## ReEr$_2$B$_6$ (#55)
r²SCAN results
R(450 nm): 42 %
R(550 nm): 41 %
R(633 nm): 40 %
R(650 nm): 40 %

## RhNiLaSbP (#129)
r²SCAN results
density of states at the Fermi energy including spin-orbit interaction: 0.40 per eV per atom

## Zr$_5$Sb (#12)
r²SCAN results
R(450 nm): 53 %
R(550 nm): 52 %
R(633 nm): 57 %
R(650 nm): 58 %

## Zn$_2$Cu$_3$Ni$_4$ (#12)
r²SCAN results
mean Bader basin volume V$_{Bader}$ of Ni: 11.5 Å³
mean Bader basin volume V$_{Bader}$ of Cu: 11.2 Å³
mean Bader basin volume V$_{Bader}$ of Zn: 10.8 Å³

## Be(OH)2 (P212121)
r²SCAN shifted to the HSE06 gap results
long-wavelength refractive index: 1.53
high-frequency dielectric constant: 2.33
refractive index n (λ = 589 nm): 1.53
Δn(λ → ∞): 0.017
birefringence at 589 nm: 0.016
reciprocal dispersive power: 90
measured: refractive index 1.544 (behoite (β), mean or single listed index)

## La$_8$P$_3$Te$_4$Se (#166)
r²SCAN+rVV10 results
formation energy from the elements: -1.96 eV atom⁻¹

## AuRuF6 (C2/m)
HSE06 results
calculated minimum vertical gap between the valence and conduction bands: 1.28 eV

## eulytine (Bi$_4$Si$_3$O$_{12}$)
GW (G₀W₀@r²SCAN) results
calculated E$_{gap}$: 6.15 eV
measured: optical gap 4.35 eV (single crystal, transmission cut-off wavelength)

## Sr$_2$RbIO$_6$ (#14)
r²SCAN results
mean net atomic charge of Rb from Bader analysis: 0.85 e
mean net atomic charge of Sr from Bader analysis: 1.65 e
mean net atomic charge of I from Bader analysis: 3.63 e
mean net atomic charge of O from Bader analysis: -1.30 e

## Zn$_3$Rh$_2$La$_2$ (#12)
r²SCAN results
mean imaginary part of the interband dielectric function from 800 to 2500 nm: 32

## Zn$_3$IrRh$_2$Zr$_3$ (#189)
r²SCAN results
EFG V$_{zz}$ (Zn): -1.42 ×10²¹ V/m²
η$_Q$(Zn): 0.93
size of the Zn NMR quadrupolar coupling C$_Q$: 4.19 MHz
highest-frequency Zn NQR line: 1.12 MHz

## Ag3Au3Zn2 (Cmcm)
r²SCAN results
bare intraband plasma frequency ħω_p: 6.57 eV
smallest principal Drude plasma energy ħω_p: 6.25 eV
−ε$_1$/ε$_2$ at 633 nm: 2.4
solar absorptance of an opaque sample: 16 %
VLT (10 nm film): 38 %
hyperbolic bandwidth: 0.00 eV